zinc-blende GaSb [F-43m], at 1 GPa / PBE / V/N: 29.4 Å3/atom
rock-salt CaS [Fm-3m], +2% axial strain in the [001] direction / MACE-MPA-0+D3(BJ) (machine-learned potential) / V/N: 22.8 Å3/atom [measured: unstrained CaS (Fm-3m): volume 23.03 Å³/atom (diffraction)]